When B20 RhSn is calculated with BEEF-vdW, the density of states N(E) averaged over approximately E_F ± 0.2 eV is 0.327 states/eV per atom. When hexagonal Te2Se in P6_3mc (relaxed from Cmc2_1) is calculated with rev-vdW-DF2, the mean atomic volume is 30.0 Å³/atom. When tetragonal Sc4ZrAg in P4/mmm (ε_biax = +2.4% in the (001) plane, all other strains zero) is calculated with HSE06, the calculated VBM–CBM gap is 0.00 eV. We ran MEAM (force field) on orthorhombic Mn7Ni in Pmmm (under biaxial strain of +3% in the (001) plane) and found that its elastic strain energy is 7.065 meV atom⁻¹ and its direction-averaged in-plane stress σ_ip (positive for tension) is 2.730 GPa. When trigonal TiPt4S3Se7 in P3m1 is calculated with HSE06+D3(BJ) (remark: doubtful), the calculated smallest direct gap is 0.562 eV. We ran CHGNet 0.3.0 (machine-learned potential) on monoclinic Na2AuCoO4 in Pm (under biaxial strain of +1% in the (100) plane) and found that its elastic strain energy is 0.508 meV atom⁻¹ and its direction-averaged in-plane stress σ_ip (positive for tension) is 0.554 GPa. We ran SCAN+rVV10 on monoclinic C6Cl6 in P2_1/c (remark: doubtful: it includes the strain energy of another functional's geometry) and found that its heat of formation is -0.16 eV atom⁻¹. Experiment gives C6Cl6 (P21/c) a formation enthalpy of -0.1102 eV/atom (298 K, quoted from CRC Handbook). When orthorhombic SiCl2F3I in Cmce is calculated with rVV10, the reciprocal of the direction-averaged inverse hole effective mass is 1.329 m0. When trigonal CaPb2S3 in P-3m1 (in the CaSn2S3 lattice) is calculated with HSE06, the average nearest-neighbor distance ⟨d_NN⟩ is 2.879 Å and the average distance from the Pb site to its 6 nearest neighbors is 2.940 Å. When tetragonal HfSnO4 in I-4m2 is calculated with HSE06, the calculated smallest direct gap is 5.242 eV. When Cu10AlPt in P-62m (on the lattice of Cu10AlIn) is calculated with r²SCAN, the average nearest-neighbor distance ⟨d_NN⟩ is 2.584 Å and the average distance from the Pt site to its 12 nearest neighbors is 2.616 Å. We ran HSEsol on tetragonal ZrCd2Sb in I-4m2 and found that its density of states N(E) averaged over approximately E_F ± 0.2 eV is 0.361 states/eV per atom and its Fermi velocity averaged over the Fermi surface is 5.491 10⁵ m/s.